Computed values

When SrIn2P2 (P63/mmc) is measured, the volume is 25.86 Å³/atom (90 K, diffraction). Within CAM-B3LYP, SrIn2P2 (R-3m, rhombohedral) is found to have a volume of 26.5 Å³/atom.
Within r2SCAN+SOC, Ti3Zn2Ga (P-3m1, trigonal) is found to have a density of states within about 0.2 eV of the Fermi level of 0.806 states/eV per atom.
MoCrN (P4/nmm, tetragonal) was studied in HSE06 hybrid DFT, where its volume equals 10.3 Å³/atom.
Within DFT (PBEsol), Ge2Si (Imm2, orthorhombic) is found to have a volume of 21.7 Å³/atom.
Within GFN1-xTB (tight binding), Ga3P2As (P3m1, trigonal) ((0001) plane strained biaxially by -0.75%) is found to have an energy relative to the unstrained cell of 1.160 meV/atom and a mean in-plane stress, positive in tension of -1.103 GPa.
Cd3In2GaP3Se3 (Cm, monoclinic) (P = 1 GPa) was studied in MACE-MPA-0+D3(BJ) (machine-learned potential), where its volume equals 25.5 Å³/atom.
Within HSE06 hybrid DFT, NaAgGa2S2Te2 (C2, monoclinic) is found to have a volume of 26.6 Å³/atom.
In experiments on NbSi2 (P6222), the formation enthalpy is -32.1 kcal/mol (298 K). Within PET-OMat-S (machine-learned potential), NbSi2 (Cmcm) is found to have a formation energy of -0.42 eV/atom.